{"compound": "lead cadmium sulfide (Pb4CdS5)", "space_group": "Immm", "system": "(100) surface plane, 6.1 Å thick film", "method": "HSE06", "calculated energy gap [eV]": 0.00}
{"compound": "calcium manganese oxide (Ca2MnO3)", "space_group": "Immm", "method": "HSE06", "bulk modulus B_0 [GPa]": 127}
{"compound": "SrIn8 intermetallic", "space_group": "I4/mmm", "system": "(100) surface plane, 19.6 Å thick film", "method": "HSE06", "remark": "doubtful: it includes the strain energy of another functional's geometry", "surface energy σ [J/m^2]": 0.38}
{"compound": "ordered Hf0.6Ti0.4S0.8Se1.2", "system": "neutral missing S atom (site 2 of 4) in a sheet, 30-atom cell, μ_i = μ_i(pure element)", "method": "HSE06", "remark": "doubtful: it includes the strain energy of another functional's geometry", "defect formation energy [eV]": 3.48}
{"compound": "PtPd8Sn2 intermetallic", "system": "film, in (001) orientation,, ~12 Å thick, indexed on the ordered crystal's axes", "method": "PBEsol+DMFT", "calculated energy gap [eV]": 0.00}
{"compound": "Mg8Ga intermetallic", "space_group": "I4/mmm", "method": "PBEsol", "average volume per atom [Å³ per atom]": 21.5}
{"compound": "cesium palladium telluride (Cs2PdTe2)", "space_group": "C2/m", "method": "TM", "average volume per atom [Å³ per atom]": 37.5}
{"compound": "PbCd3Se2Te2", "space_group": "Cm", "system": "Bi substitutional on Te (next to 4 Cd), 1/8 substitution", "method": "r2SCAN", "lattice parameter a [Å]": 16.30, "lattice constant b [Å]": 4.424, "unit cell dimension c [Å]": 7.739, "doped-site bond distance d_avg, averaged over the 4 nearest neighbours [Å]": 2.931, "relative change in volume per atom [%]": -0.388}
{"compound": "monoclinic LaTaO4", "space_group": "P21/c", "method": "r²SCAN+D3(BJ)", "remark": "doubtful: it includes the strain energy of another functional's geometry", "formation enthalpy [eV per atom]": -3.55}
{"compound": "Hf6PtIn2 intermetallic", "space_group": "P-62m", "system": "neutral missing Hf atom (14-fold site), 27-atom supercell", "method": "r²SCAN+D3(BJ)-ATM+SOC", "density of states within about 0.4 eV of the Fermi energy [states/eV per atom]": 0.856}
{"compound": "ordered Sn0.5Ge0.5S0.5Se0.5(100)", "space_group": "Pmmn", "system": "8.0 Å thick film", "method": "HISS", "calculated minimum vertical band gap [eV]": 1.483}
{"compound": "MnCoGe", "space_group": "Pnma", "system": "(010) surface, 5.6 Å film", "method": "r2SCAN", "calculated energy gap [eV]": 0.00}
{"compound": "GeBi4Te7", "space_group": "P-3m1", "system": "Sc substituting for Bi (site 2 of 2), 1 in 12", "expt.": "undoped GeBi4Te7 (P-3m1): band gap = 0.21 eV (powder, temperature dependence of resistivity in the intrinsic region)", "method": "HSE06", "calculated largest gap near E_F [eV]": 1.158, "calculated E_LUMO − E_HOMO [eV]": 1.158}
{"compound": "4H-carborundum", "system": "Ag substitutional on Si (site 1 of 2), with 2.78% silver", "method": "PBEsol", "remark": "doubtful: the moment doesn't fit the electron count, so bands are partly filled on this k-mesh", "net magnetic moment of the simulation cell (spin only) [μ_B]": 1.106, "largest on-site spin moment [μ_B]": 0.171}
{"compound": "La3NOS2(100)", "space_group": "C2/m", "system": "7.8 Å thick film", "method": "N12", "remark": "doubtful: it includes the strain energy of another functional's geometry", "surface energy σ [J/m^2]": 1.12}
{"compound": "RbBrF2", "space_group": "R-3m", "system": "(11-20) surface, 6.8 Å film", "method": "optB88-vdW", "valence band maximum below the vacuum level [eV]": 5.87}
{"compound": "ordered Hg0.5Zn0.5Se", "space_group": "I-42d", "system": "Ga substitutional on Zn, 1/8 substitution", "method": "r2SCAN", "lattice parameter a [Å]": 5.985, "unit cell dimension c [Å]": 11.69, "doped-site bond distance d_avg, averaged over the 4 nearest neighbours [Å]": 2.451, "relative change in volume per atom [%]": 1.288}
{"compound": "barium copper bismuth oxide (Ba2CuBiO6)", "space_group": "I4/mmm", "system": "neutral missing Cu atom, 40-atom cell, μ_i = μ_i(pure element)", "method": "PBEsol", "remark": "doubtful", "defect formation energy [eV]": 4.18}
{"compound": "ordered ZrW0.5Mo0.5C2", "space_group": "P2/m", "system": "neutral missing Mo atom, 32-atom supercell", "method": "rMS-RPBEl", "density of states within about 0.4 eV of the Fermi energy [states/eV per atom]": 0.310}
{"compound": "Sr2PtPd3", "space_group": "R-3m", "system": "Zn substituting for Pt, 1 in 4", "method": "HSE06", "density of states within about 0.4 eV of the Fermi energy [states/eV per atom]": 0.325}
{"compound": "CaMgGa2 intermetallic", "space_group": "Fm-3m", "system": "In substitutional on Mg, 1/8 substitution", "method": "r2SCAN", "lattice parameter a [Å]": 6.979, "doped-site bond distance d_avg, averaged over the 8 nearest neighbours [Å]": 3.051, "relative change in volume per atom [%]": 0.450}
{"compound": "Cd3ZnS3Te", "space_group": "R3m", "system": "(11-20) surface, 4.1 Å film", "method": "PBEsol", "calculated energy gap [eV]": 0.70}
{"compound": "TiNi4P2", "space_group": "P42/mnm", "method": "HISS", "calculated energy gap [eV]": 0.00}
{"compound": "cubic tin(IV) oxide", "space_group": "Pa-3", "system": "As substitutional on O, 1/16 substitution", "method": "PBEsol", "ΔE_sub [eV]": 6.18}
{"compound": "ordered W0.125Mo0.875", "space_group": "R-3m", "system": "neutral missing W atom, 32-atom supercell", "method": "r2SCAN", "remark": "doubtful", "density of states within about 0.4 eV of the Fermi energy [states/eV per atom]": 0.565}
{"compound": "Ir3Ni intermetallic", "space_group": "Pmmm", "system": "(110) surface plane, 4.4 Å thick film", "method": "PBEsol", "electron work function [eV]": 5.43}
{"compound": "magnesium zinc oxide (Mg5ZnO6)", "space_group": "R32", "system": "B substitutional on Zn, 1/4 substitution", "method": "HSE06", "remark": "doubtful: it includes the strain energy of another functional's geometry", "ΔE_sub [eV]": 2.07}
{"compound": "MgLa2Al7 intermetallic", "space_group": "P-4m2", "system": "Cd substitutional on Al (site 1 of 5), 1/28 substitution", "method": "SOGGA", "ΔE_sub [eV]": -0.13}
{"compound": "Mn2Hg5 intermetallic", "space_group": "P4/mbm", "system": "(100) surface plane, 14.6 Å thick film", "method": "PBEsol+DMFT", "largest paramagnetic-state d-shell local moment at long times [μ_B]": 3.758, "maximum instantaneous local moment of a d shell [μ_B]": 3.832}
{"compound": "NiIn2 intermetallic", "space_group": "Fddd", "method": "r²SCAN+rVV10", "formation enthalpy [eV per atom]": -0.17}
{"compound": "SrMg8Ir4 intermetallic", "space_group": "I4/mmm", "system": "neutral interstitial Mg, 52-atom supercell", "method": "r2SCAN", "density of states within about 0.4 eV of the Fermi energy [states/eV per atom]": 0.567}
{"compound": "SnAg intermetallic", "space_group": "P63/mmc", "method": "HSEsol", "average volume per atom [Å³ per atom]": 22.4}